When a neutral C-on-Si antisite in alpha-C2SiTi3 (simulation box of 48 atoms) is calculated with DFT-PBEsol, the density of states within about 0.4 eV of the Fermi level is 0.316 states/eV per atom.
When a monoclinic C5Hf6(110) slab in C2/m (film thickness 9.4 Å) is calculated with DFT-PBE, the density of states within about 0.2 eV of the Fermi level is 0.440 states/eV per atom.
When hexagonal HgS (mercury(II) sulfide) in P63mc is calculated with DFT-PBEsol, the lattice constant a is 4.161 Å and the lattice constant c is 20.39 Å.
We ran DFT-PBE on a sheet of WMoSe3Te in C2/m (1 layer) (remark: doubtful) and found that its ionization potential is 5.18 eV.
We ran r2SCAN+rVV10 on rhombohedral BiGeSbTe4 in R3m and found that its lattice constant a is 4.296 Å, its lattice constant c is 41.89 Å, its density is 6.798 g/cm³, its mean distance to the nearest neighbour is 3.006 Å and its mean spacing of the layers is 13.96 Å.
When Cs3AlF6 in Fm-3m is calculated with r2SCAN+D3(BJ), the computed widest gap near the Fermi level is 7.491 eV and the computed gap between filled and empty levels is 7.491 eV.
When a sheet of rhombohedral Bi2Se3 in R-3m (3 layers) is calculated with rev-vdW-DF2, the electron effective mass is 0.10 m_e.
When the (110) surface of AgPS3 in C2/m (22.6 Å film) is calculated with PBE+D3, the electron affinity is 4.31 eV.
When rhombohedral Sc2O3 (scandium sesquioxide) in R-3c is calculated with DFT-PBE, the lattice constant a is 5.356 Å, the lattice constant c is 14.31 Å, the density is 3.865 g/cm³, the mean distance to the nearest neighbour is 2.072 Å and the shortest distance between two atoms is 2.072 Å. As measured, Sc2O3 (cubic, Ia-3) has a density of 3.864 g/cm³ (298 K).
When rhombohedral In2SeTe in R3m is calculated with PBE+D4 (remark: doubtful: it includes the strain energy of another functional's geometry), the formation energy is -0.37 eV/atom.
We ran DFT-PBE on a neutral O vacancy (next to 1 Pd) in Sr2PdO3 in Immm (under +3.6% of biaxial strain in the (001) plane, 30-atom cell, from the pure elements) and found that its formation energy is 3.41 eV.
We ran DFT (LDA) on rhombohedral Bi3SbV6 in R3m and found that its formation energy is 0.09 eV/atom.
When a slab model of the (010) surface of AgAl3 (~12 Å thick ({110} of the parent cubic lattice), outermost Ag replaced by Ni) is calculated with r2SCAN+rVV10 (remark: doubtful), the density of states within about 0.2 eV of the Fermi level is 0.420 states/eV per atom.
We ran DFT-PBE on the (110) surface of GeSiO4 in C2221 (10.2 Å film) and found that its ionization potential is 8.33 eV.
When the (11-20) surface of SnSi2Ge3 in P3m1 (6.2 Å film, hydrogen-capped) is calculated with DFT-PBE, the electron affinity is 3.38 eV.
When Sn replacing Al in cubic Al4As3P in P-43m (1 out of 16) is calculated with DFT-r2SCAN (remark: doubtful: it includes the strain energy of another functional's geometry), the substitution energy is 2.26 eV.
We ran rVV10 on orthorhombic OPb2S in Pmc21 and found that its formation energy is -0.82 eV/atom.
When hexagonal Nb3TiZr2 in P-6m2 is calculated with PET-OMAD-S (machine-learned potential), the elastic constant C44 is 1.40 GPa, the highest zone-centre vibration of the computed cell is 236.7 cm⁻¹ and the Poisson's ratio (Hill average) is 0.452.
We ran DFT-HSE06 on the (11-20) surface of ScAlSb2 in R3m (6.7 Å film) (remark: doubtful: the cell's symmetry or starting geometry may have kept it from a lower structure) and found that its electron affinity is 4.21 eV.
We ran DFT-PBE on a trigonal CHf3N2(10-10) slab in P-3m1 (film thickness 11.0 Å) and found that its density of states within about 0.2 eV of the Fermi level is 0.251 states/eV per atom.
We ran DFT-PBEsol on cubic CaH6OsSr in F-43m and found that its transverse speed of sound in a polycrystal is 2.588 km/s and its elastic Debye temperature is 383.3 K.
When the (11-20) surface plane of rhombohedral LiGaS2 (lithium gallium disulfide) in R3m (film thickness 5.4 Å) is calculated with HSE06@PBE, the computed band gap is 3.37 eV. In experiments on bulk LiGaS2 (orthorhombic Pna21), the band gap is 4.15 eV (single crystal, optical absorption).
We ran DFT-PBE on an epsilon-Au3In(001) slab (film thickness 10.3 Å) and found that its computed band gap is 0.00 eV.
When Hf substituting for Ta in TiTaAl2 in Cmmm (1 in 9) is calculated with DFT-r2SCAN, the density of states within about 0.4 eV of the Fermi level is 0.569 states/eV per atom.
When monoclinic Ge2SSe2Sn2Te in Pm is calculated with rev-vdW-DF2, the electron effective mass is 0.35 m_e.
When CuCrHfSe4 in P2/m is calculated with DFT-PBE, the largest spin moment on one atom is 3.249 μB.
We ran MACE-MPA-0 (machine-learned potential) on SiGeCOS in Cc and found that its formation energy is -0.55 eV/atom.
We ran DFT-PBE on an orthorhombic O4TaW(010) slab in Cmmm (film thickness 10.7 Å) and found that its surface energy is 1.38 J/m2.
When the (100) surface plane of monoclinic ZnSnO3 (zinc tin trioxide) in C2/m (film thickness 6.3 Å) is calculated with SevenNet-0 (machine-learned potential), the surface energy is 0.54 J/m2.
We ran DFT-PBEsol on a neutral S-on-Sn antisite (next to 3 S and 3 Se) in rhombohedral S5Se3Sn4 in R3m (supercell size: 24 atoms, reference: pure elements) and found that its formation energy is 2.35 eV.
We ran revPBE on the (001) surface plane of Pd (palladium) (film thickness 9.8 Å) and found that its work function is 4.92 eV. In the lab, Pd (Fm-3m) shows a work function of 5.12 eV (given as chemical potential of solid metal).
We ran DFT-PBEsol on B substituting for Si in diamond cubic Si in Fd-3m (1 in 32) and found that its substitution energy is 0.59 eV.